{"compound": "In4Co4BiSb3", "space_group": "#215", "system": "+2% uniaxial strain along [110], other dimensions held", "method": "r²SCAN", "mean nearest-neighbour (NN) spacing [angstrom]": 2.666, "shortest Bi nearest-neighbour distance [angstrom]": 2.755, "maximum first-shell bond length around bismuth [angstrom]": 3.127}
{"compound": "Mo3ZrSe8", "space_group": "#164", "system": "on the lattice of Hf3ZrSe8", "method": "HSE", "near-Fermi-level density of states (DOS, window half-width ≈ 0.4 eV) [states/eV per atom]": 0.391, "spin polarisation in the vicinity of the Fermi level [%]": 95.58, "maximum local spin moment [μ_B]": 2.092}
{"compound": "ordered Y2Al0.5Ga0.5N3", "space_group": "#12", "method": "r²SCAN", "volume per atom [Å³ per atom]": 12.9}
{"compound": "VTe2", "space_group": "#187", "method": "r²SCAN+rVV10", "magnetic moment [μB per atom]": 0.33}
{"compound": "Ca2CdWO6", "space_group": "#146", "method": "HSE", "remark": "doubtful", "hole effective mass (harmonic mean over directions) [m0]": 3.778}
{"compound": "Zr2TaRu6In3", "space_group": "#65", "method": "HSE12", "theoretical band gap [eV]": 0.00}
{"compound": "CoNi2Ga", "space_group": "#123", "system": "-2% uniaxial strain along [001]", "method": "r²SCAN+rVV10", "volume per atom [Å³ per atom]": 11.2}
{"compound": "KLu2FeO6", "space_group": "#148", "method": "rev-vdW-DF2+U", "maximum local spin moment [μ_B]": 3.074}
{"compound": "Ga2AlP2As", "space_group": "#119", "method": "HSE", "theoretical band gap [eV]": 2.14}
{"compound": "NaAlSe2", "space_group": "#15", "method": "HSE", "theoretical band gap [eV]": 3.58}
{"compound": "ordered Ga0.4Al0.6P0.6As0.4", "space_group": "#44", "method": "mBEEF", "theoretical lowest direct bandgap [eV]": 2.159}
{"compound": "ReFe2In", "space_group": "Fm-3m", "system": "on the lattice of MnFe2In", "method": "LDA", "theoretical band gap [eV]": 0.00}
{"compound": "Nb2SiSb3", "space_group": "#115", "method": "SevenNet-l3i5 (machine-learned potential)", "remark": "without LO-TO splitting", "highest phonon wavenumber at q = 0 (without LO–TO splitting) [cm⁻¹]": 290}
{"compound": "YAgZnAl2", "space_group": "#107", "method": "r²SCAN", "lowest q = 0 optical phonon frequency ν_opt (minus sign if imaginary) [cm⁻¹]": 101.9}
{"compound": "Y2Sc3In2N7", "space_group": "#160", "method": "GGA-PBEsol", "effective mass of electrons [m0]": 0.43}
{"compound": "ordered Cd0.5Hg0.25Zn0.25S", "space_group": "#160", "system": "+2% uniaxial strain along [1-100]", "method": "HSE", "lowest q = 0 optical phonon frequency ν_opt (minus sign if imaginary) [cm⁻¹]": 28.67}
{"compound": "MgNi3Sc4", "space_group": "#229", "method": "BEEF-vdW", "volume per atom [Å³ per atom]": 17.4}
{"compound": "alpha-BeSO4", "method": "GW (G₀W₀@PBEsol)", "theoretical band gap [eV]": 10.30}
{"compound": "Sr2SiS4", "space_group": "#40", "measured": "Sr2SiS4 (P21/m): optical gap 4.35 eV (roughly, the onset of absorption, at an unstated temperature, by diffuse reflectance, on a powder)", "method": "DD-RSH-CAM", "theoretical lowest direct bandgap [eV]": 5.269}
{"compound": "ordered NaCd0.5Zn0.5F3", "space_group": "#225", "method": "r²SCAN", "volume per atom [Å³ per atom]": 14.5}
{"compound": "In2Al3PAs4", "space_group": "I-4m2", "system": "at 8 GPa", "method": "r²SCAN", "static k value": 10.8}
{"compound": "Hf3FeRh2", "space_group": "#123", "method": "r²SCAN", "formation energy [eV atom⁻¹]": -0.66}
{"compound": "BaLaV2O5", "space_group": "#123", "method": "r²SCAN", "near-Fermi-level density of states (DOS, window half-width ≈ 0.2 eV) [states/eV per atom]": 0.619, "spin polarisation in the vicinity of the Fermi level [%]": 84.76, "maximum local spin moment [μ_B]": 1.651}
{"compound": "AgCuAl2S4", "space_group": "#121", "method": "GGA-PBEsol", "theoretical band gap [eV]": 1.30}
{"compound": "TiAl3-type NbGa3", "system": "+1.6% uniaxial strain along [001], other dimensions held", "method": "r²SCAN", "mean nearest-neighbour (NN) spacing [angstrom]": 2.681, "shortest Ga nearest-neighbour distance [angstrom]": 2.681, "maximum first-shell bond length around gallium [angstrom]": 2.915}
{"compound": "ordered In0.75Ga0.25As0.75Sb0.25", "space_group": "#6", "system": "+0.75% uniaxial strain along [001]", "method": "PET-OMat-S (machine-learned potential)", "remark": "without LO-TO splitting", "highest phonon wavenumber at q = 0 (without LO–TO splitting) [cm⁻¹]": 209}
{"compound": "K2MgGeS4", "space_group": "#121", "method": "MACE-MPA-0 (machine-learned potential)", "formation energy [eV atom⁻¹]": -1.04}
{"compound": "Rb2TeBr5Cl", "space_group": "I4", "method": "r²SCAN", "relative permittivity ε_r (electronic contribution, averaged over directions)": 3.641, "orientationally averaged refractive index in the long-wavelength limit": 1.908, "birefringence (n_e − n_o)": -0.064}
{"compound": "Y2VPt3", "space_group": "#166", "method": "GGA-PBEsol", "near-Fermi-level density of states (DOS, window half-width ≈ 0.2 eV) [states/eV per atom]": 0.988, "spin polarisation in the vicinity of the Fermi level [%]": 15.75, "G_Hill [GPa]": 72.03, "VRH-averaged elastic modulus E [GPa]": 188.5, "c11 [GPa]": 285.2, "c12 [GPa]": 95.16}
{"compound": "Ba2H3Br", "space_group": "#164", "measured": "volume 21.56 Å³/atom (diffraction)", "method": "LDA", "volume per atom [Å³ per atom]": 20.1}
{"compound": "SrZnOTe", "space_group": "#186", "system": "-0.75% biaxial strain in the (10-10) plane", "method": "r²SCAN", "lowest q = 0 optical phonon frequency ν_opt (minus sign if imaginary) [cm⁻¹]": 43.94, "relative permittivity ε_r (electronic contribution, averaged over directions)": 5.470, "orientationally averaged refractive index in the long-wavelength limit": 2.339}
{"compound": "NiAg5", "space_group": "#65", "method": "r²SCAN", "volume per atom [Å³ per atom]": 16.1}